Calculated properties

crystal & space group & theory & characteristic Debye temperature Θ [K] & experimental value \\
\hline
tetragonal Mn$_2$BaSb$_2$ & I4/mmm, No. 139 & B3LYP & 179 & Debye temperature = 202 K (tetragonal ThCr2Si2-type, calorimetric, heat capacity) \\